First-principles data

1. NaCaP (F-43m, No. 216): r²SCAN+rVV10 calculated bandgap 2.16 eV
2. Al4GeO8 (C2/m, No. 12): HSE06 calculated bandgap 5.93 eV
3. Cs6InAs3 (P21/m, No. 11): HSE06 calculated bandgap 1.40 eV
4. potassium chloride: DD-r²SCANH calculated bandgap 8.94 eV; vs expt.: band gap 8.7 eV (rock salt, mostly low-temperature values)
5. RbHCl2 (I4/mcm): HSE06 calculated bandgap 6.74 eV
6. MnSb4O12 (P1, No. 1): HSE06 calculated bandgap 3.08 eV
7. yttrium oxytelluride (I4/mmm, No. 139): HSE06 calculated bandgap 1.65 eV
8. antifluorite magnesium germanide: HSE06 calculated bandgap 0.52 eV; vs expt.: band gap 0.54 eV (polycrystal)
9. scheelite hafnium germanate: r²SCANh calculated bandgap 6.03 eV
10. ZrNiPb (F-43m, No. 216): HSE06 calculated bandgap 0.41 eV
11. alpha-rhombohedral boron: HSE06 calculated bandgap 2.07 eV; vs expt.: B (phase not stated): band gap 1.56 eV
12. sodium tetrahydroborate (Pnma, No. 62): HSE06 calculated bandgap 7.85 eV
13. SrZnSnSe4 (Ama2, No. 40): HSE06 calculated bandgap 2.69 eV; vs expt.: SrZnSnSe4 (orthorhombic): band gap 2.14 eV
14. Zn3WN4 (Pmn21, No. 31): HSE06 calculated bandgap 3.83 eV; vs expt.: band gap 4.0 eV (powder, diffuse reflectance)
15. NbRh (P4/mmm, No. 123): r2SCAN calculated bandgap 0.00 eV; vs expt.: band gap 0 eV (L1_0, a metal, no gap)
16. AlTiNbO6 (Pc, No. 7): HSE06 calculated bandgap 3.78 eV
17. TiP2S6 (Fdd2, No. 43): r²SCAN+rVV10 calculated bandgap 1.58 eV
18. BaSrNBr (R3m): HSE06 calculated bandgap 2.51 eV
19. LaAgNb2O7 (I-4m2, No. 119): HSE06 calculated bandgap 2.63 eV
20. CsPr2Ag3Te5 (Cmcm, No. 63): r²SCAN+rVV10 (remark: 4f levels left out) calculated bandgap 1.17 eV
21. ZrPtSn (P-62m, No. 189): r2SCAN calculated bandgap 0.00 eV
22. perovskite manganese(II) titanate: r²SCAN+U calculated bandgap 2.02 eV
23. MgSiAsP (I212121, No. 24): HSE06 calculated bandgap 1.85 eV
24. Ni2InGe (P21/m, No. 11): r²SCAN+rVV10 calculated bandgap 0.00 eV